Compound, Space group, Case, Method, Result, observed
Ge3SiO8, Cmmm, "+1.5% biaxial strain in the (001) plane, other dimensions held", r2SCAN meta-GGA, mean electron mass 0.29 electron masses, -
Cu3Au-type Pt3In, -, -, rSCAN, volume 16.2 Å³ per atom, volume = 15.86 Å³/atom (diffraction)